CGe2Si5 [P3m1, no. 156], under +2.25% shear between [11-20] and [1-100]; DFT (PBEsol); frequency of the lowest Γ-point optical mode (negative values denote imaginary frequencies) 68.35 1/cm
MgRh5 [R32, no. 155], biaxial ε_∥ = -2.4%, (0001) plane; DFT (r2SCAN); mean atomic volume 13.6 Å^3/atom
ordered Mg0.2Zn0.8S [I-4, no. 82]; DFT (PBEsol); C13 62.00 GPa; C33 98.26 GPa; C44 41.89 GPa; VRH Poisson's ratio 0.322; polycrystalline longitudinal elastic wave velocity v_l 5.520 km/s; transverse acoustic velocity v_T in polycrystalline form 2.826 km/s
Sc2InYN4 [P2/m]; hybrid DFT (HSE06); mean atomic volume 12.4 Å^3/atom
MoCo2Au2 [P-3m1, no. 164]; SevenNet-l3i5 (machine-learned potential); C44 36.50 GPa; VRH Poisson's ratio 0.396; polycrystalline longitudinal elastic wave velocity v_l 4.301 km/s; transverse acoustic velocity v_T in polycrystalline form 1.786 km/s; Debye temperature Θ_D from the average sound velocity 244.3 K
RuCuNiAl3 [P3m1, no. 156]; DFT (r2SCAN); ρ_ab (phonon-limited, 300 K) 17.20 uOhm cm; phonon-limited electrical resistivity ρ_c at 300 K 17.33 uOhm cm; electron-phonon coupling constant λ 0.520; electron mean free path at 300 K 7.769 nm
WO2 [Fm-3m, no. 225], under 5 GPa pressure; DFT (PBEsol); mean atomic volume 9.6 Å^3/atom [experiment: WO2 (P21/c) at ambient pressure: volume = 11.09 Å³/atom (diffraction)]
NiAl4 [R-3m, no. 166]; hybrid DFT (HSE06); E_f -0.20 eV/atom
YAuSi [P-6m2, no. 187]; DFT (PBEsol) (remark: without LO-TO splitting); ω_max(Γ) 322 1/cm
MgPb2S2Se [I4/mmm, no. 139]; DFT (PBEsol); mean atomic volume 24.1 Å^3/atom
AgCd2InS4 [I-42m, no. 121]; PBE0; C33 71.25 GPa; C44 26.24 GPa; VRH Poisson's ratio 0.360; polycrystalline longitudinal elastic wave velocity v_l 4.153 km/s; transverse acoustic velocity v_T in polycrystalline form 1.940 km/s; Debye temperature Θ_D from the average sound velocity 222.1 K
LaTiPt2Al [I-4m2], on the lattice of SrTiPt2Al; PBEsol+SOC; DOS within ~0.2 eV of E_F 1.035 states/eV per atom
ErGeS [P4/nmm, no. 129]; LDA (VWN); net spin moment 0.86 μB per atom
Ti2Sn [P63/mmc, no. 194]; hybrid DFT (HSE06) (remark: without LO-TO splitting); ω_max(Γ) 294 1/cm
Zn2PS4 [I-42m, no. 121]; DFT (r2SCAN); DOS within ~0.2 eV of E_F 0.470 states/eV per atom
ScSe2 [C2/m]; AM05; DOS within ~0.4 eV of E_F 0.334 states/eV per atom
MgO [P3m1, no. 156], keeping the ZnO lattice; DFT (PBEsol); computed band-gap energy 3.60 eV [experiment: unstrained MgO (Fm-3m): band gap = 7.7 eV (direct, optical)]
In3AuO6 [P-1]; DFT (r2SCAN); mass per unit volume 8.563 g cm⁻³; mean distance to the closest neighbouring atom 2.070 Å; length of lattice vector a 3.349 Å; length of lattice vector b 5.414 Å; cell parameter along the c axis 6.964 Å; average distance from In to its 6 nearest neighbors 2.217 Å
ScNaSSe [R3m]; DFT (r2SCAN); CBM effective mass 0.97 m₀
Ca3AlO [Pm-3m], +1% uniaxial strain along [110]; MACE-MPA-0 (machine-learned potential); strain-induced change in total energy 0.550 meV per atom; applied uniaxial stress (σ > 0 for tension) 0.763 GPa
ordered MgSe0.75Te0.25 [Cm, no. 8], [010] axis strained uniaxially by -1%; hybrid DFT (HSE06); computed minimum vertical band gap 2.859 eV
La3CuSnSe7 [P63, no. 173], biaxial ε_∥ = -2.4%, (0001) plane; hybrid DFT (HSE06); computed minimum vertical band gap 2.054 eV
TiS2 [R3m, no. 160]; r²SCAN+D3(BJ) (remark: without LO-TO splitting); ω_max(Γ) 386 1/cm
In3Al2AsN2P2 [Cm, no. 8]; PET-OMAD-S (machine-learned potential); mean atomic volume 19.1 Å^3/atom